Calculated properties

At the DFT (r2SCAN) level, the (114) face of TaCo2B2 (space group I4/mmm, #139) (nonmagnetic calculation) shows a surface energy γ of 3.29 J m-2.
According to DFT (r2SCAN), the (22-1) face of CdSnAsP (space group Cc, #9) has a surface energy γ of 0.69 J m-2.
According to DFT (r2SCAN), DyCu4Zn2 (space group I4/mmm, #139) has an E_f of -0.25 eV/atom.
According to anisotropic Eliashberg theory in r²SCAN, Li5Sr3Ag2 (space group P4/mbm) has an anisotropic Eliashberg Tc with the r2SCAN functional (incl. SOC correction, if any) of 0.0 K.
At the r²SCAN+DMFT at 600 K with a fixed double counting level, Mn4Fe2Ga3 (space group I4/mmm) (double counting: fixed, bands: r2scan, kelvin: 600, wavelength: 5000) shows a PM-phase bandgap Eg in the DMFT calculation of optical spectra of 0.0 eV, a reflectance at a wavelength of 5000 nm from dynamical mean-field theory of 82 %, an optical absorption coefficient α at λ = 5000 nm (DMFT) of 24.8 per μm, a conductivity spectral weight from 0 to 0.5 eV in DMFT, normalised to its band-theory value of 46 %, a DMFT solar absorptance of a flat surface of 41.6 % and a visible light transmittance of a 10 nm metal film (DMFT) of 23 %.
At the r²SCAN with spin-orbit coupling level, Rb3Ag3P2 (space group R-3m, #166) (temperature: 600, doping: 19) shows a conductivity mass of electrons (n = 10¹⁹ cm⁻³, T = 600 K) of 0.42 m_e, a maximum n-type power factor at 600 K (τ = 10 fs) of 32.7 μW/(cm K²), a maximum n-type power factor along the best axis at 600 K (τ = 10 fs) of 35.9 μW/(cm K²), a conductivity mass of holes (p = 10¹⁹ cm⁻³, T = 600 K) of 1.65 m_e, a p-type power factor maximised over carrier concentration at 600 K for a 10 fs scattering time of 36.5 μW/(cm K²) and a maximum p-type power factor along the best axis at 600 K (τ = 10 fs) of 45.0 μW/(cm K²).
At the r²SCAN+rVV10 level, InZr2S4 (space group P2/m, #10) shows a plasma frequency along the a axis of 3.08 eV, a b-axis plasma frequency of 3.57 eV, a c-axis plasma frequency of 1.47 eV and a highest Drude plasma frequency along any direction of 3.57 eV.
At the DFT (r2SCAN) level, Y5Pd2Al3 (space group Cmcm, #63) shows a density of 5.07 g/cc, an E_hull (compound itself excluded from the hull) of 62 meV/atom, a cohesion energy of 4.56 eV/atom and a D(EF) of 0.65 per eV per atom.
At the the Boltzmann equation for a metal (on r²SCAN's electron-phonon coupling, with PBEsol's spin-orbit correction) level, NiAuSb2 (space group P-3m1, #164) shows an electron λ_mfp (300 K, r2SCAN, any SOC correction applied) of 9.4 nm, a ρph(300 K) from r2SCAN with any SOC correction of 13.77 uOhm cm, a r2SCAN resistivity of a square wire of width 8 nm at 300 K, including any spin-orbit correction of 24.4 uOhm cm, an electron momentum relaxation time at 300 K (Drude model) of 10.2 fs, a resistivity anisotropy ρ_max/ρ_min (r2SCAN, with any spin-orbit correction) of 1.62 and a r2SCAN electron-phonon resistivity at 300 K in the lowest-resistivity direction, including any SOC correction of 12.01 uOhm cm.
According to r²SCAN+U, VO (space group Pmmn) has a mean atomic volume of 10.0 Å³/atom. Experimentally, VO (Fm-3m) has a volume of 8.57 Å³/atom (diffraction).
According to HSE06+D3, YInS3 (space group Cmc21, #36) has a total magnetic moment per atom of 0.00 Bohr magnetons per atom.
At the DFT (r2SCAN) level, SrCaAl2Si2N6 (space group P1, #1) shows an E_f of -1.49 eV/atom.